orthorhombic BrClCsISn (Pmm2, No. 25), 2/2 superlattice by DFT-r2SCAN -> volume 41.9 Å³ per atom
SrPbBiTaO6 (Cm), 1 + 1 superlattice by DFT-PBEsol -> volume 16.5 Å³ per atom
trigonal intermetallic RuCoNi (P3m1, No. 156) by DFT-PBE -> volume 12.1 Å³ per atom
rhombohedral hafnium tin hydride (HfSnH<sub>4</sub>) (R-3m, No. 166) by DFT-PBEsol -> volume 10.9 Å³ per atom
monoclinic ordered In<sub>0.25</sub>Ga<sub>0.25</sub>Al<sub>0.5</sub>N (Pm, No. 6), 2/2 superlattice by DFT-PBE -> volume 12.2 Å³ per atom
FeCoPt4Ni2 (Pmmm), 2 + 2 superlattice by EAM (force field) -> volume 12.7 Å³ per atom
anatase TiO2 (I41/amd) by DFT-PBEsol -> volume 11.3 Å³ per atom; vs measured: volume = 11.35 Å³/atom (298 K, diffraction)
TiSnS4 (P3m1) by PBE+D3(BJ) -> volume 20.6 Å³ per atom
monoclinic ordered Cd<sub>0.25</sub>Mg<sub>0.75</sub>Se<sub>0.5</sub>S<sub>0.5</sub> (Pm, No. 6), 2/2 superlattice by DFT-r2SCAN -> volume 25.0 Å³ per atom
monoclinic lithium magnesium bismuth arsenide (Li<sub>2</sub>Mg<sub>2</sub>BiAs) (P2<sub>1</sub>/m, No. 11), 4/4 superlattice by DFT-PBEsol -> volume 19.9 Å³ per atom
hexagonal lutetium gold germanide (LuAuGe) (P6<sub>3</sub>mc, No. 186) by DFT-r2SCAN -> volume 20.0 Å³ per atom; vs measured: volume = 19.68 Å³/atom (diffraction)
NaAgO (P4/mmm), 2 + 2 superlattice by DFT-PBEsol -> volume 14.6 Å³ per atom; vs measured: NaAgO (I-4m2): volume = 17.37 Å³/atom (diffraction)